Within PET-MAD-S 1.6 (machine-learned potential), the Y-Au-Zn-Al compound YAuZnAl2 (I4mm, #107) (remark: without LO-TO splitting) is found to have an ω_max(Γ) of 310 cm⁻¹.

Within r2SCAN, stannite CCdTS (I-42m, #121) is found to have an a-axis length of 5.582 Å, a cell parameter along the c axis of 10.88 Å, a volumetric mass density of 4.764 g/cm^3 and a mean nearest-neighbour distance of 2.356 Å. When it is measured, a = 5.586, c = 10.83 Å (298 K) and the density is 4.75 g/cm³ (tetragonal).

Pd2K4S3O3 (Cm, #8) was studied in AM05 (remark: doubtful: it includes the strain energy of another functional's geometry), where its energy of mixing ΔE_mix (reference states: K2PdO3 and K2PdS3, both in space group C2/m) equals 69.75 meV per atom.

BiCaBa3Te2Br (Immm, #71) was studied in PBEsol, where its bulk modulus K equals 30 GPa.

Within r2SCAN+D4, CuPS3 (P42/mnm, #136) (at 6 GPa) is found to have an average volume per atom of 18 Å³/atom.

Within r2SCAN, Cs2AcLaSe4 (P2/m) (remark: without LO-TO splitting) is found to have an ω_max(Γ) of 151 cm⁻¹.

Ca2HfSe4 (calcium hafnium selenide) (I4/mmm, #139) was studied in OFR2, where its average volume per atom equals 27 Å³/atom.

MgLu2N (magnesium lutetium nitride) (P63/mmc, #194) was studied in PBEsol, where its average volume per atom equals 20 Å³/atom.

the W-Fe compound W3Fe (Cmmm, #65) was studied in r2SCAN, where its volumetric mass density equals 16.85 g/cm^3, its mean nearest-neighbour distance equals 2.628 Å, its a-axis length equals 3.155 Å, its b equals 4.381 Å, its cell parameter along the c axis equals 8.659 Å and its average of the 14 shortest interatomic distances from the Fe site equals 2.828 Å.

Li2HgPbTe4 (lithium mercury lead telluride) (I-42m, #121) was studied in r2SCAN+SOC, where its formation energy per atom equals -0.5 eV per atom.

barium metatantalate (BaTa2O6) (P-31m, #162) was studied in r2SCAN, where its hole effective mass (harmonic mean over directions) equals 1.109 m0, its Hill-averaged shear modulus G_H equals 39.71 GPa, its aggregate Young's modulus Y (VRH) equals 104.9 GPa, its elastic constant C11 equals 227.5 GPa and its elastic constant C12 equals 121.7 GPa.

Within HSE06, CuBS2 (I-42d, #122) (+1% uniaxial strain along [110]) is found to have a theoretical E_g (direct) of 2.741 eV. Experiment gives CuBS2 (I-42d) an optical gap of 3.61 eV (at an unstated temperature, by diffuse reflectance, on a powder).